DFT results

Compound; Symmetry; Case; Theory; Remark; Result; experiment
hexagonal HHoTe; P6̄m2; -; PET-OMat-S (machine-learned potential); not the ground state; "Hill-averaged shear modulus GH 50.25 GPa; Hill Young's modulus EH 121.8 GPa; elastic tensor component C11 123.3 GPa; elastic tensor component C12 35.13 GPa; elastic tensor component C13 45.30 GPa; elastic tensor component C33 139.0 GPa"; -
monoclinic BePb₂SnTe₄; P2/m; -; DFT-HSE06; -; density of states within about 0.2 eV of the Fermi energy 0.033 states/eV per atom; -
D022 NbAl3; I4/mmm; +2% biaxial strain in the (110) plane; DFT-r2SCAN; -; "unit-cell edge length a 3.864 Å; c-axis lattice parameter 8.749 Å; ρ_calc 4.422 g/cm3; mean distance to the closest neighbouring atom 2.698 Å; shortest Al–X distance (X in the first shell) 2.698 Å; longest Al–neighbour distance in the first coordination sphere 2.918 Å"; "unstrained NbAl3 (D0_22, I4/mmm): a = 3.832, c = 8.597 Å (polycrystal, about 0.9 at.% Ni dissolved, X-ray diffraction); unstrained NbAl3 (DO22, I4/mmm): density = 4.5 g/cm³ (approximate)"
TaRuCoAl; Pmmm; on the lattice of TaRuCoCu; HISS; -; theoretical band gap 0.0 eV; -
rhombohedral Al₄B₂InN₇; R3m; -; PET-MAD-S 1.6 (machine-learned potential); -; formation energy -1.0 eV per atom; -
monoclinic C₅FeSe₅; C2/c; -; DFT (LDA); -; formation energy 1.2 eV per atom; -
monoclinic GeO₈Ti₂Zr; Cm; -; DFT-HSE06; -; theoretical band gap 4.1 eV; -
triclinic Br₄SW; P1̄; -; rev-vdW-DF2; -; V/N 29 Å³ per atom; Br4SW (P21/c): volume = 29.21 Å³/atom (diffraction)
trigonal F₆Li₂Te; P3̄1m; P3̄1m ordered phase, 33% dissimilar pairs; WC; doubtful: it includes the strain energy of another functional's geometry; formation energy -2.0 eV per atom; -
hexagonal BrCl₂Cs₃; P6̄m2; -; DFT-PBEsol; -; V/N 43 Å³ per atom; -
orthorhombic Ga₅N₃O₃; Pmm2; -; SevenNet-l3i5 (machine-learned potential); -; bulk modulus 109 GPa; -
orthorhombic AlAs₃Ga₄P₂; Imm2; -; DFT-r2SCAN; doubtful; k (589 nm) 0.123; -
V3Se4Te2; P3m1; no spin; DFT (LDA); -; density of states within about 0.4 eV of the Fermi energy 0.893 states/eV per atom; -
tetragonal Al₂PSb; I4̄2d; under uniaxial strain of -1.6% in the [100] direction; DFT-r2SCAN; -; V/N 24 Å³ per atom; -
orthorhombic AlKTe₂; Immm; -; DFT-HSE06; -; "theoretical Eg^dir 2.490 eV; ΔE relative to C2/c 47.22 meV/atom"; -
trigonal Ge₃Si; P3m1; biaxially strained by +3% in the (0001) plane, cell otherwise fixed; GFN1-xTB (tight binding); -; "energy relative to the unstrained structure 21.00 meV/atom; ⟨σ∥⟩ (tension positive) 4.307 GPa"; -
InGa2AlAs4; Pm; -0.75% uniaxial strain along [100]; DFT-PBEsol; doubtful: the gap is so narrow that the bands may be inverted; hole effective mass (harmonic mean over directions) 0.065 m_e; -
monoclinic HfO₈Ti₃; Cm; under biaxial strain of +2% in the (001) plane; DFT-PBEsol; -; me* 0.71 m_e; -
monoclinic Mg₈S₁₆Si₃Ti; Pm; -; DFT-r2SCAN; -; mean radius of the first coordination shell around the sulfur site 2.350 Å; -
rhombohedral Al₂SSe; R3m; -; rev-vdW-DF2; without LO-TO splitting; highest Γ-point phonon frequency 466 cm-1; -
cubic Ag₄BiSn; F4̄3m; -; WC; -; formation energy 0.0 eV per atom; -
Ga2STe2; Imm2; -; DFT-r2SCAN; -; "hole effective mass (harmonic mean over directions) 0.444 m_e; Hill-averaged shear modulus GH 18.66 GPa; Hill Young's modulus EH 45.35 GPa; ν_VRH 0.215; polycrystalline P-wave velocity 3.255 km/s"; -
rhombohedral Al₅AsIn₂P₆; R3m; -; PET-OMAD-S (machine-learned potential); -; bulk modulus 75 GPa; -
trigonal S₆SnWZr; P3m1; -; DFT-HSE06; -; theoretical band gap 0.0 eV; -